| Crystal | Symmetry | Case | Method | Remark | Result | experiment |
|---|---|---|---|---|---|---|
| GeScInSe4 | I-4m2 | +3% biaxial strain in (001), no Poisson relaxation | LDA | doubtful | density of states within about 0.2 eV of the Fermi energy 0.247 states/eV per atom | - |
| NiCoO2 | R-3m | - | revPBE | - | density of states within about 0.2 eV of the Fermi energy 0.652 states/eV per atom; mean Fermi velocity ⟨vF⟩ 1.286 10⁵ m/s; spin polarisation of the electronic states near the Fermi level -99.97 %; maximum local spin moment 2.388 Bohr magnetons | - |
| In4Ga2P3As3 | Cm | - | GGA-PBE | doubtful: the gap is so narrow that the bands may be inverted | electron band mass 0.03 m_e | - |
| hcp Ag | P6_3/mmc | - | PBE+D3(BJ) | - | atomic volume 16.9 Å³/atom | volume 17.81 Å³/atom (diffraction) |
| CuAu-ordered GaSb0.5As0.5 | P-4m2 | applied [110]–[001] shear of +3.38% | LDA | without LO-TO splitting | highest phonon wavenumber at q = 0 (without LO–TO splitting) 249 cm⁻¹ | - |
| HgCdMgTe3 | P3m1 | - | PBEsol+D3(BJ) | - | formation enthalpy -0.36 eV per atom | - |
| AcH2 | Fm-3m | [111] axis strained by -2.25%, remaining dimensions unchanged | r2SCAN+rVV10 | - | density of states within about 0.2 eV of the Fermi energy 0.282 states/eV per atom; mean Fermi velocity ⟨vF⟩ 6.051 10⁵ m/s; strain energy per atom 3.565 meV/atom; uniaxial stress (tension positive) -2.898 GPa | - |
| t-Se | - | - | PBE+D3+SOC | doubtful: it relaxed to a cell whose proportions differ from the given one's by over 8% | directional harmonic mean hole mass ⟨1/mh*⟩⁻¹ 0.155 m_e | hole mass 1.4 m_e (trigonal, density-of-states) |
| Ga5AlP6 | C222 | -2.4% biaxial strain in the (001) plane | GFN1-xTB (tight binding) | - | atomic volume 21.7 Å³/atom | - |
| CrSrSi2 | I4/mmm | pressure: 4 GPa | GGA-PBE | - | density of states within about 0.2 eV of the Fermi energy 0.479 states/eV per atom | - |
| MoZr2HfSi4 | Pmmm | - | GGA-PBEsol | - | density of states within about 0.2 eV of the Fermi energy 0.591 states/eV per atom | - |
| AlBN2 | Cm | - | r²SCAN | - | calculated band gap 3.08 eV | - |
| PtNiSi2 | Pmn21 | +1.5% uniaxial strain along [010] | MACE-MPA-0 (machine-learned potential) | - | atomic volume 13.8 Å³/atom | - |
| cubic perovskite ZrBaO3 | - | +2.4% [111] uniaxial strain | PET-OMAD-S (machine-learned potential) | - | atomic volume 14.8 Å³/atom | unstrained ZrBaO3 (Pm-3m): volume 14.73 Å³/atom (diffraction) |
| GaAgSSe | - | two-dimensional crystal | GGA-PBEsol | - | ⟨dNN⟩ 2.417 angstrom; vertical height h between the lowest and highest atoms 4.021 angstrom; cell length a 3.946 angstrom; avg. NN distance at the Ag site (4 neighbors) 2.362 angstrom | - |
| NbTiSr2O6 | Fm-3m | - | GGA-PBEsol | - | density of states within about 0.2 eV of the Fermi energy 0.203 states/eV per atom | - |
| ordered CdS0.5Se0.5 | P-4m2 | - | GGA-PBEsol | - | elastic stiffness constant C33 71.95 GPa; elastic stiffness constant C44 22.15 GPa; Hill-averaged Poisson ratio 0.391; polycrystalline longitudinal elastic wave velocity vl 3.902 km/s; vt (polycrystal) 1.650 km/s; elastic Debye temperature θD 187.2 K | - |
| ZnNiSb | F-43m | - | PET-MAD-S 1.6 (machine-learned potential) | - | atomic volume 17.0 Å³/atom | - |
| Ag6CTe | P-6m2 | - | GGA-PBE | - | atomic volume 19.7 Å³/atom | - |
| ZnCd2MgO4 | Pm | +0.8% biaxial strain parallel to (100) | HSE06@PBE | - | calculated band gap 2.02 eV | - |
| CoAl4 | C2/m | at 10 GPa | rSCAN | - | calculated band gap 0.00 eV | - |
| β-Ta | P4_2/mnm | -2% [001] uniaxial strain | SevenNet-l3i5 (machine-learned potential) | - | atomic volume 18.6 Å³/atom | unstrained Ta (P-421m): volume 18.44 Å³/atom (295 K, diffraction) |
| Ruddlesden–Popper Ti3La2Li2O10 | - | -0.75% biaxial strain parallel to (110) | GGA-PBEsol | - | out-of-plane strain ε⊥ for the (110) orientation 0.482 % | - |
| NbOS | - | two-dimensional crystal | GGA-PBEsol | - | ⟨dNN⟩ 2.205 angstrom; vertical height h between the lowest and highest atoms 2.707 angstrom; cell length a 3.120 angstrom; avg. NN distance at the S site (4 neighbors) 2.515 angstrom | - |